Calculated properties

Cs2RbTaS2Se2 (space group P2, #3) by DFT (r2SCAN) → mean atomic volume 38.1 A^3/atom
ZnGa2SnO6 (space group P-6m2, #187) by r2SCAN+D3(BJ) → ρ 6.095 g/cm^3, average nearest-neighbor distance 1.968 angstrom, a 3.329 angstrom, c lattice constant 11.91 angstrom, mean bond length between the Sn site and its 5 nearest neighbours 1.950 angstrom
gamma′-Ni3Al (space group Pm-3m, #221), uniaxial [111] strain of +1.6%, laterally clamped by DFT (r2SCAN) → net magnetic moment μ 0.22 μ_B/atom [measured: unstrained Ni3Al (Pm-3m): saturation moment per atom = 0.0563 μB (magnetization measurement)]
SiTe2 (space group P63/mmc, #194) by rVV10 → E_f 0.29 eV/atom
PbCdSnS3 (space group P3m1, #156) by DFT (LDA) → calculated direct band gap 0.396 eV
Cd3Zn4S3Se4 (space group R3m, #160) by optPBE-vdW (remark: doubtful) → electronic density of states near the Fermi level (within about 0.4 eV) 0.283 states/eV per atom
Fe5Pt2PdNi2 (space group P4/mmm) by DFT-PBEsol → a 2.622 angstrom, c lattice constant 18.00 angstrom, ρ 11.99 g/cm^3, average nearest-neighbor distance 2.539 angstrom, shortest Fe–X distance (X in the first shell) 2.479 angstrom, maximum distance from Fe to its first-shell neighbors 2.655 angstrom
Mn5Co6Si (space group Immm, #71), +3% (001) biaxial strain by DFT-PBEsol → mean atomic volume 11.4 A^3/atom
V6ON5 (space group I4/mmm), on the lattice of Nb6ON5 by rMS-RPBEl → electronic density of states near the Fermi level (within about 0.4 eV) 0.660 states/eV per atom, spin polarization near EF 9.16 %, largest atomic spin magnetic moment 1.333 μ_B
Ag2CdGeSe3Te (space group Cm, #8), uniaxial [100] strain of -1% by DFT-PBEsol → strain energy 0.436 meV atom⁻¹, uniaxial stress σ (positive in tension) -0.450 GPa
ordered In0.75Ga0.25Se (space group R3m, #160), -1% (0001) biaxial strain by HSE06+D3 → mean atomic volume 28.8 A^3/atom
ZnSiO3 (space group R32), -1.5% biaxial strain in the (0001) plane, other dimensions held by DFT-PBEsol → static εr 15.1
C4H5BrClN3 (space group P-1, #2), +4.5% (001) biaxial strain by PET-OMAD-S+D3(BJ) (machine-learned potential) → mean atomic volume 11.9 A^3/atom [measured: unstrained C4H5BrClN3 (P-1): volume = 11.97 Å³/atom (158 K, diffraction)]
ZrCoSi (space group P63mc, #186) by PET-OMat-S (machine-learned potential) → G_Hill 64.52 GPa, VRH Young's modulus 169.6 GPa, elastic stiffness constant C11 243.7 GPa, elastic stiffness constant C12 118.5 GPa, elastic stiffness constant C13 118.0 GPa, elastic stiffness constant C33 187.4 GPa
P (space group R-3m) by HSE06+D3(BJ) → directionally averaged hole effective mass (harmonic mean) 1.525 m₀ [measured: P (black phosphorus, Cmce): hole mass = 0.436 m_e (single crystal, cyclotron mass, field perpendicular to ab plane, 10.4 meV, cyclotron resonance)]
C2H8FN4O4P (space group Cc, #9), uniaxial [001] strain of -2.4% by rVV10 → strain energy 0.261 meV atom⁻¹, uniaxial stress σ (positive in tension) -0.454 GPa
AgCuZn4 (space group C2/m, #12), -4.5% (100) biaxial strain by DFT (r2SCAN) → electronic density of states near the Fermi level (within about 0.2 eV) 0.197 states/eV per atom, strain energy 19.63 meV atom⁻¹, avg. in-plane stress (+ = tension) -4.589 GPa
HfMn2Ni9 (space group P4/mmm, #123), uniaxial [100] strain of +0.75% by PET-OMat-S (machine-learned potential) → mean atomic volume 11.8 A^3/atom
Ir7In (space group Fm-3m, #225) by SG4 → G_Hill 188.6 GPa, VRH Young's modulus 478.0 GPa, elastic stiffness constant C11 524.4 GPa, elastic stiffness constant C12 250.7 GPa, elastic stiffness constant C44 233.8 GPa, polycrystalline Poisson's ratio ν (Hill average) 0.267
SrGd2NiO5 (space group Immm, #71) by rigid-ion Morse (force field) → K0 107 GPa
GaAl5P4As2 (space group Cm, #8) by DFT-PBEsol → directionally averaged hole effective mass (harmonic mean) 0.342 m₀
TiCo4Ge3 (space group I4/mmm, #139), at 9 GPa by mBEEF → electronic density of states near the Fermi level (within about 0.2 eV) 0.250 states/eV per atom, spin polarization near EF 74.78 %, largest atomic spin magnetic moment 1.019 μ_B
Li2Ti3TaO8 (space group P4332, #212) by DFT (r2SCAN) → mean atomic volume 10.9 A^3/atom
HfTi2Zn2Al2 (space group C2/m, #12), +1.5% (001) biaxial strain by WC → electronic density of states near the Fermi level (within about 0.4 eV) 0.769 states/eV per atom